Formula, Space group, System, Functional, Remark, Result, measured
body-centered tetragonal In, -, -, DFT-PBE, -, "near-Fermi-level density of states (DOS, window half-width ≈ 0.2 eV) 0.470 states/eV per atom; average electron speed at the Fermi level 14.33 10⁵ m/s; free-carrier plasma energy averaged over all directions 10.05 eV; intraband plasma frequency ω_p (E ∥ ab) 10.13 eV; Drude plasma energy ħω_p along the c axis 9.867 eV; ρ × λ (directional average) 7.503 10⁻¹⁶ Ω m²", plasma energy 10.9 eV (unrestricted Drude plus two-Lorentz fit)
LiSnP, P4/nmm, -, DFT-r2SCAN, -, calculated band gap 0.00 eV, -
tetragonal ordered AlP₀.₅As₀.₅, "P4̄m2, no. 115", "(001) biaxial strain, ε = +2%", DFT-r2SCAN, -, hole effective mass (harmonic mean over directions) 0.304 m₀; energy difference ΔE with respect to the unstrained lattice 6.691 meV atom⁻¹; mean biaxial stress (tension positive) 2.455 GPa, -
cubic SrI₂, "Fm3̄m, no. 225", -, PET-OMAD-S (machine-learned potential), without LO-TO splitting, highest phonon wavenumber at q = 0 (without LO–TO splitting) 86 cm⁻¹, -
rhombohedral NaPCO, "R3m, no. 160", -, DFT-r2SCAN, doubtful, cell volume per atom 20.2 Å3/atom, -
orthorhombic W₃SnO₈, "Immm, no. 71", -, DFT-PBEsol, -, ΔH_f -1.82 eV/atom, -
hcp Hf, "P6₃/mmc, no. 194", under 2 GPa pressure, DFT-PBEsol, -, "near-Fermi-level density of states (DOS, window half-width ≈ 0.2 eV) 0.791 states/eV per atom; average electron speed at the Fermi level 3.520 10⁵ m/s; free-carrier plasma energy averaged over all directions 4.277 eV; intraband plasma frequency ω_p (E ∥ ab) 4.182 eV; Drude plasma energy ħω_p along the c axis 4.462 eV; ρ × λ (directional average) 13.49 10⁻¹⁶ Ω m²", -
trigonal WTiN, "P3m1, no. 156", -, PET-MAD-S 1.6 (machine-learned potential), -, lowest zone-centre optic mode frequency (negative when imaginary) 108.6 cm⁻¹, -